First-principles data

r2SCAN+U gives rhombohedral Ni3 O6 Te1 (space group R3, No. 146) a largest local spin moment inside an integration sphere of 1.70 μ_B. In the lab, it shows an ordered moment of 1.93 μB (for Ni, 1.5 K, neutron powder diffraction).

r2SCAN predicts that monoclinic Ba1 O8 P2 Ta1 (space group C2/m, No. 12) has a largest local spin moment inside an integration sphere of 0.38 μ_B.

r2SCAN+U+rVV10 predicts that NH4CoPO4·H2O (space group Pnma) has a largest local spin moment inside an integration sphere of 2.61 μ_B and a min E(other magnetic orders) − min E(altermagnetic orders) of 0.0 meV per magnetic atom.

r2SCAN predicts that tetragonal La2 Mn1 Pt9 (space group P4/mmm, No. 123) has a largest local spin moment inside an integration sphere of 4.21 μ_B.

r2SCAN+U+rVV10 predicts that monoclinic I3 Mn1 Na1 (space group P2_1/m, No. 11) has a largest local spin moment inside an integration sphere of 4.61 μ_B.

r2SCAN+U predicts that monoclinic Ba4 Np3 O12 Y1 (space group C2/m, No. 12) has a largest local spin moment inside an integration sphere of 2.56 μ_B.

r2SCAN predicts that tetragonal B2 Co5 Mg2 Ta1 (space group P4/mbm, No. 127) has a largest local spin moment inside an integration sphere of 0.61 μ_B and a min E(other magnetic orders) − min E(altermagnetic orders) of -0.3 meV per magnetic atom.

r2SCAN predicts that tetragonal Al1 C1 Fe1 Mn2 (space group P4/mmm, No. 123) has a largest local spin moment inside an integration sphere of 2.82 μ_B.